Within TASK, α-AgGaO2 (space group R-3m) (-0.8% uniaxial strain along [0001]) is found to have a theoretical minimum vertical band gap of 3.053 eV. When unstrained AgGaO2 (β, cristobalite structure, Pna21) is measured, the band gap is 2.18 eV.

ordered LaSi0.25Ge0.75 (space group Cm) was studied in r2SCAN, where its average distance from the La site to its 15 nearest neighbors equals 3.617 Å.

Ba2UP2O10 (space group C2/m) was studied in HSE06, where its theoretical minimum vertical band gap equals 4.380 eV.

Within HSE12s, MgNi2B2 (space group I4/mmm) is found to have an elastic modulus C33 of 299.1 GPa, an elastic modulus C44 of 93.83 GPa, a Voigt-Reuss-Hill Poisson ratio ν_VRH of 0.315, a longitudinal wave speed c_L in a polycrystal of 7.366 km s⁻¹, a transverse sound velocity v_t of the polycrystalline aggregate of 3.826 km s⁻¹ and a Debye temperature Θ_D from the average sound velocity of 598.2 K.

LiLuPtGe (space group F-43m) was studied in PBEsol, where its electron band mass equals 0.26 m₀.

LuNi5 (space group P6/mmm) (+3% uniaxial deformation along [0001]) was studied in PET-OMat-S (machine-learned potential), where its average volume per atom equals 13.4 Å³/atom. Measurements on unstrained LuNi5 (P6/mmm) find a volume of 13.39 Å³/atom (diffraction).

Within PET-OMAD-S (machine-learned potential), Ga3Y4BN8 (space group P3m1) is found to have an average volume per atom of 14.0 Å³/atom.

Within r2SCAN, EuZnBi (space group P63/mmc) is found to have a magnetization M of 2.41 μ_B/atom.

Within MACE-MPA-0 (machine-learned potential), Fe2Co9Pd (space group P3m1) (+2% strain along the [0001] axis, no transverse cell relaxation) is found to have a ΔE vs. the undeformed cell of 4.448 meV atom⁻¹ and a σ (uniaxial, tension positive) of 5.956 GPa.

Within HSE06, Fr2HfH6 (space group P-3m1) is found to have a bulk modulus of 12 GPa.

Cu2GaMnSe4 (space group I-42m) was studied in r2SCAN, where its E_f equals -0.58 eV per atom.

Within MACE-MPA-0 (machine-learned potential), ordered In0.8Al0.2P0.8Sb0.2 (space group R3m) is found to have an average volume per atom of 26.9 Å³/atom.

Mg2SnZnO4 (space group P2/m) (pressure: 8 GPa) was studied in HSE06, where its electron band mass equals 0.40 m₀.

ScAl6GaAs8 (space group P3m1) was studied in HSE06, where its theoretical E_g equals 1.66 eV.

Within PET-OMat-S (machine-learned potential), β-BiFeO3 (space group Pnma) (pressure: 2 GPa) (remark: not the ground state) is found to have an average volume per atom of 12.2 Å³/atom. Experimentally, BiFeO3 (R3c) at ambient pressure has a volume of 12.47 Å³/atom (295 K, diffraction).

GaVS4 (space group Pnc2) was studied in r2SCAN, where its average volume per atom equals 17.9 Å³/atom.

A two-dimensional (2D) nanosheet of In2O was studied in HSE06, where its theoretical E_g equals 0.00 eV.

Zn3SSeTe (space group Imm2) was studied in MACE-MPA-0 (machine-learned potential), where its average volume per atom equals 24.4 Å³/atom.

Within r2SCAN, Ti2Pd2GaSb (space group Ama2) (pressure: 5 GPa) is found to have a theoretical minimum vertical band gap of 0.692 eV.

Within PBEsol, Rh2Ni3 (space group Immm) (+1.5% (001) biaxial strain, out-of-plane dimension fixed) (remark: doubtful: the average over energy may be far from the value at the Fermi level itself, and can even change the other way) is found to have an average DOS within approximately ±0.2 eV of the Fermi level of 1.926 states/eV per atom.

Within r2SCAN, KNiCl3 (space group Pm-3m) (on the lattice of KHgCl3) is found to have a Voigt–Reuss–Hill shear modulus of 9.01 GPa, a VRH-averaged elastic modulus E of 20.72 GPa, an elastic modulus C11 of 15.41 GPa, an elastic modulus C12 of 7.07 GPa, an elastic modulus C44 of 15.00 GPa and a largest on-site spin moment of 1.746 Bohr magnetons.

ordered Al0.5Ga0.5 (space group R-3m) (-1% (0001) biaxial strain) was studied in MACE-MPA-0 (machine-learned potential), where its ΔE vs. the undeformed cell equals 0.976 meV atom⁻¹ and its avg. in-plane stress (+ = tension) equals -0.947 GPa.

Rb2CoF4 (space group I4/mmm) (antiferromagnetic order between adjacent (101) planes) was studied in PBEsol, where its ρ equals 4.436 g/cc and its mean distance to the closest neighbouring atom equals 2.256 Å.

IrCo5Ag2 (space group Amm2) (+0.5% uniaxial deformation along [001]) was studied in r2SCAN, where its magnetization M equals 1.35 μ_B/atom.

Within PBEsol, Ca6Cr2O (space group Fm-3m) (remark: not the ground state) is found to have an average DOS within approximately ±0.2 eV of the Fermi level of 0.750 states/eV per atom, a spin polarisation near the Fermi level of -16.76 %, a Voigt–Reuss–Hill shear modulus of 15.96 GPa, a VRH-averaged elastic modulus E of 41.14 GPa, an elastic modulus C11 of 42.87 GPa and an elastic modulus C12 of 27.21 GPa.

Within PBE0, ScAg2SbS4 (space group P2/m) is found to have an onset of the high-absorption region (α ≥ 10/μm) of 2.841 eV, a reflectance (589 nm) of 31.34 %, a refractive index at 589 nm of 3.544, an optical constant k at λ = 589 nm of 0.000, a refractive index at 193 nm of 1.686 and an optical constant k at λ = 193 nm of 2.589.

Ni3AlGa2 (space group P4/mmm) (pressure: 2.5 GPa) was studied in LDA, where its average DOS within approximately ±0.2 eV of the Fermi level equals 0.428 states/eV per atom.

C4H8N2OS (space group P21/c) (at 4 GPa) was studied in HSE06+D3(BJ), where its average volume per atom equals 7.9 Å³/atom. Experiment gives C4H8N2OS (P21/c) at ambient pressure a volume of 10.29 Å³/atom (298 K, diffraction).

Within HSE06, CaTiH4 (space group R-3m) is found to have a theoretical E_g of 0.00 eV.

Within PBEsol, In5GaP4Sb2 (space group Cm) (+1.6% (001) biaxial strain) is found to have a ΔE vs. the undeformed cell of 4.039 meV atom⁻¹ and an avg. in-plane stress (+ = tension) of 1.480 GPa.

Within rigid-ion Morse (force field), Ca2MnO3 (space group Immm) (+2.4% uniaxial deformation along [010]) is found to have a ΔE vs. the undeformed cell of 4.945 meV atom⁻¹ and a σ (uniaxial, tension positive) of 4.916 GPa.

CoNi5Si3 (space group I-4m2) was studied in HSE12s, where its average volume per atom equals 11.8 Å³/atom.